First-principles data

compound	space group	case	experiment	functional	result
KBa2Pt8	Cm, no. 8	no spin	-	r²SCAN	formation energy per atom -0.58 eV/atom
HfZr2N	Cmc21, no. 36	-	-	r²SCAN	net magnetization 0.00 Bohr magnetons per atom
MgGa2Te4	I-4, no. 82	-	-	r²SCAN	calculated Eg^dir 2.04 eV
PbSnO3 (lead metastannate)	Imma, no. 74	-	PbSnO3 (Fd-3m): band gap = 2.8 eV (powder, UV-vis diffuse reflectance)	G0W0 with spin-orbit coupling	calculated bandgap energy 3.15 eV
(012) TlGaI4 surface	P21/c, no. 14	-	-	r2SCAN+rVV10	surface energy per unit area 0.14 J/m²
MnHfO4(AsO4)	P21/m, no. 11	-	-	HSE	calculated bandgap energy 2.94 eV
Sr2BiRuO6	C2/m, no. 12	-	-	r²SCAN	net magnetization 0.00 Bohr magnetons per atom
TlCl (thallous chloride)	Pnma, no. 62	-	TlCl (cubic, Pm-3m): band gap = 3.2 eV	HSE	calculated bandgap energy 3.19 eV